First-principles data

Be5STe4 in R3m, +2% biaxial strain parallel to (10-10) | HSE06 | calculated band gap: 2.25 eV
AsGa2In2Sb3 in P3m1 | GGA-PBEsol | E_f: -0.07 eV/atom
CsKS (cesium potassium sulfide) in P42/mmc | HSE06 (remark: without LO-TO splitting) | highest phonon wavenumber at q = 0 (without LO–TO splitting): 178 cm^-1
As3Ga2In3P2 in C2 | r²SCAN | atomic volume: 25.0 Å³/atom
MgCa2S3 (magnesium calcium sulfide) in Immm | GGA-PBEsol | E_f: -1.93 eV/atom
Ti6IrBi in Pm-3 | PET-OMat-S (machine-learned potential) | E_f: -0.33 eV/atom
Mn4GaAl in Cmmm, -1.2% biaxial strain in the (001) plane | HSE06 | atomic volume: 11.1 Å³/atom
S3TeW2 in P3m1 | PET-OMat-S+D3(BJ) (machine-learned potential) | softest optical mode frequency at q = 0 (negative if unstable): 25.66 cm^-1
CaCuP (calcium copper phosphide) in P63/mmc | HSE06 (remark: doubtful) | calculated band gap: 0.60 eV; vs expt.: CaCuP (hexagonal, planar Cu-P sheets, P63/mmc): optical gap 2.5 eV (film, optical transmission and reflection)
intermetallic Ti4Co7Ni in P2/m | r²SCAN | shortest center-to-vertex distance in the Ti coordination polyhedron: 2.714 Å | longest Ti–neighbour distance in the first coordination sphere: 2.866 Å
AsB2K6P3 in P1 | r²SCAN | lattice parameter along the a axis: 6.472 Å | unit-cell parameter b: 6.490 Å | lattice parameter c: 9.063 Å | mass density: 1.989 g cm⁻³ | average nearest-neighbor distance: 2.462 Å
SiGe5P6 in Cm | r2SCAN+D3(BJ) | atomic volume: 21.5 Å³/atom
La2Co2SnSi (lanthanum cobalt tin silicide) in P4mm | MACE-MPA-0 (machine-learned potential) | E_f: -0.53 eV/atom
Rb3CuI2 (rubidium copper iodide) in Immm, +1% biaxial strain parallel to (001) | HSE06 | lattice parameter along the a axis: 5.270 Å | unit-cell parameter b: 7.480 Å | lattice parameter c: 15.60 Å | mass density: 3.099 g cm⁻³ | average nearest-neighbor distance: 3.691 Å | shortest center-to-vertex distance in the Rb coordination polyhedron: 3.674 Å
Al2As6Ga5P in R3m | r²SCAN | directional harmonic mean hole mass ⟨1/mh*⟩⁻¹: 0.183 m0
CoCu2 in P-62m | HSE06 | density of electronic states g(E) within roughly 0.2 eV on either side of the Fermi level: 0.327 states/eV per atom | spin polarisation near the Fermi level: -31.80 % | maximum local spin moment: 2.030 Bohr magnetons
KNa4F5 in R-3m | r²SCAN | atomic volume: 13.3 Å³/atom
LaAuGa2 in R-3m, +3% biaxial strain in the (0001) plane, other dimensions held | GGA-PBEsol | density of electronic states g(E) within roughly 0.2 eV on either side of the Fermi level: 0.472 states/eV per atom | average band velocity magnitude at EF: 5.393 10⁵ m/s | energy relative to the unstrained structure: 25.82 meV atom⁻¹ | average in-plane stress (σxx + σyy)/2 (tensile > 0): 6.004 GPa
MgPbSSe in R3m | GGA-PBEsol | atomic volume: 22.9 Å³/atom
intermetallic TiNbNi2Zn2 in P-3m1, uniaxial [1-100] strain of -1% | r²SCAN | calculated band gap: 0.00 eV
intermetallic V3Ag in Cmmm, at the lattice parameters of Mo3Ag | vdW-DF-cx | density of electronic states g(E) within roughly 0.2 eV on either side of the Fermi level: 1.220 states/eV per atom | average band velocity magnitude at EF: 2.452 10⁵ m/s
wurtzite ZnO in P63mc, +2.4% biaxial strain in the (10-10) plane, other dimensions held | TASK | calculated band gap: 2.02 eV; vs expt.: unstrained ZnO (P63mc): band gap 3.2 eV (300 K)
monoclinic O4WZn | HSE06 | calculated lowest direct band-gap energy E_dir: 4.424 eV
HfTaGa in Ima2 | r²SCAN | density of electronic states g(E) within roughly 0.2 eV on either side of the Fermi level: 0.351 states/eV per atom | intraband plasma frequency ωp (isotropic average): 3.119 eV | bulk resistivity × MFP, directional mean: 23.61 10⁻¹⁶ Ω m²
P2Pb2Te5 in P-3m1 | r2SCAN+rVV10 (remark: without LO-TO splitting) | highest phonon wavenumber at q = 0 (without LO–TO splitting): 255 cm^-1
K3La3S3SeTe2 in Cm | HISS | calculated lowest direct band-gap energy E_dir: 3.238 eV
intermetallic VPd in Pmma, uniaxial [100] strain of +1.5% | HSE06 | density of electronic states g(E) within roughly 0.2 eV on either side of the Fermi level: 0.928 states/eV per atom | average band velocity magnitude at EF: 3.710 10⁵ m/s | energy relative to the unstrained structure: 2.225 meV atom⁻¹ | uniaxial stress (+ tensile, − compressive): 2.940 GPa
Be2N3P in Cmc21, external pressure of 10 GPa | HSE06 | calculated band gap: 6.34 eV
intermetallic TaPd6Sn in P4/mmm | HSE06 | bulk elastic modulus: 187 GPa
BeMg3S2Te2 in Cm | GGA-PBEsol | polycrystalline P-wave velocity: 4.679 km/s | aggregate shear-wave velocity VS: 2.301 km/s | Debye temperature derived from elastic moduli: 263.8 K
intermetallic Ca2LaCu in P4mm | LDA | atomic volume: 28.8 Å³/atom
CsRbLa2O4 (cesium rubidium lanthanum oxide) in P-6m2, +3% biaxial strain parallel to (0001) | r2SCAN+D3(BJ) | energy relative to the unstrained structure: 21.16 meV atom⁻¹ | average in-plane stress (σxx + σyy)/2 (tensile > 0): 5.398 GPa